Simulation summary

1. layered lithium niobite, (0001) biaxial strain, ε = -1.5%: DFT (LDA) strain energy 7.886 meV per atom, mean in-plane stress σ_∥ (positive = tensile) -9.157 GPa
2. magnesia (MgO), under biaxial strain of +2.4% in the (001) plane, other dimensions fixed: HSE06@PBE calculated direct band gap 5.953 eV; vs lab value: unstrained MgO (rocksalt, Fm-3m): band gap = 7.77 eV (300 K)
3. B2 ruthenium aluminide (space group Pm-3m): LAK volume 14 Å^3/atom; vs lab value: volume = 13.39 Å³/atom (diffraction)
4. MoVC (space group I-4m2): DFT-PBEsol wavenumber of the lowest-lying optical phonon at the Brillouin zone centre (negative if imaginary) 155.8 1/cm, ab-plane electron-phonon resistivity at room temperature 33.52 μΩ cm, c-axis electron-phonon resistivity at room temperature 115.6 μΩ cm, electron-phonon interaction constant lambda 0.552, electronic mean free path ℓ at room temperature 2.891 nm
5. cubic zirconium mononitride, (001) biaxial strain, ε = -2.25%: DFT-PBEsol volume 11 Å^3/atom; vs lab value: unstrained ZrN (Fm-3m): volume = 11.99 Å³/atom (diffraction)
6. SrMg2N2 (space group P-3m1), -0.8% biaxial strain in the (0001) plane: DFT (LDA) direction-averaged hole mass m_h (harmonic mean) 0.509 m_0, strain energy 1.387 meV per atom, mean in-plane stress σ_∥ (positive = tensile) -1.951 GPa
7. Ag3Ga (space group P-3m1): optB86b-vdW volume 17 Å^3/atom
8. MgZnSe2 (space group P3m1): revTPSS CBM effective mass 0.14 m_0
9. ordered Sc0.5Al0.5N (space group R-3m): DFT-PBEsol direction-averaged hole mass m_h (harmonic mean) 0.471 m_0
10. ThCr2Si2-type Ir2YSi2: DFT-PBEsol calculated bandgap energy 0.0 eV; vs lab value: Ir2YSi2 (P4/nmm): band gap = 0 eV (a metal, no gap)
11. zinc-blende aluminium phosphide (space group F-43m): PET-OMAD-S (machine-learned potential) H_V (empirical estimate) 6.477 GPa, speed of sound (longitudinal, polycrystalline) 7.716 km/s, polycrystalline transverse sound velocity 4.271 km/s, Debye temperature from elastic constants 517.9 K; vs lab value: Vickers hardness = 9.4 GPa (zincblende), Debye temperature = 687 K (300 K)
12. cubic cadmium(II) fluoride, (001) biaxial strain, ε = +0.75%: GW (G0W0 from PBE) calculated direct band gap 6.152 eV; vs lab value: unstrained CdF2 (Fm-3m): smallest direct gap = 8.4 eV
13. In2Zn (space group Fm-3m): DFT-PBEsol calculated bandgap energy 0.0 eV
14. graphite (carbon) (space group P6_3/mmc), (0001) biaxial strain, ε = +2.4%: rev-vdW-DF2 relative change in the (0001) interplanar spacing 0.410 %
15. TiTa3C2 (space group P3m1): DFT-PBEsol volume 13 Å^3/atom
16. α-Ga2O3 (space group R-3c): DFT-PBE direction-averaged hole mass m_h (harmonic mean) 1.416 m_0